Crystal  Symmetry  expt.  Method  Volume [Å³/atom]
cubic LiI  -  volume 27.00 Å³/atom (diffraction)  PET-OMAD-S (machine-learned potential)  26
zinc-blende CdSe  -  CdSe (P63mc): volume 28.05 Å³/atom (diffraction)  PBE+D4  29
Sn3SiC4  P3m1  -  PET-OMat-S (machine-learned potential)  15
In3GaTe2Se2  C2  -  DFT (PBEsol)  28
cubic Hf3N4  I-43d  -  DFT (PBEsol)  15
delta′-Ti2N  -  volume 12.58 Å³/atom (diffraction)  PET-MAD-S 1.6 (machine-learned potential)  13
tetragonal AlPS4  I-4  AlPS4 (P222): volume 23.99 Å³/atom (diffraction)  MACE-MPA-0 (machine-learned potential)  23
Li  Cmcm  Li (Im-3m): volume 21.61 Å³/atom (293 K, diffraction)  DFT (LDA)  19
monoclinic Nb2ScLaO8  Cm  -  optB88-vdW  13
Pt9GaSn2  P-3m1  -  PET-OMat-S (machine-learned potential)  16
Ga8Te4SeS3  P3m1  -  PBE+D3(BJ)  26
monoclinic SnZrS4  P2/m  -  PBE+D3(BJ)  22
YSc3AlN5  Imm2  -  PET-MAD-S 1.6 (machine-learned potential)  11
Ni2TiO4  Fd-3m  -  SevenNet-0 (machine-learned potential)  11
orthorhombic Cu2CoTi  Pmmm  -  MACE-MPA-0 (machine-learned potential)  13
trigonal Al3GaN3P  P3m1  -  MACE-MPA-0 (machine-learned potential)  13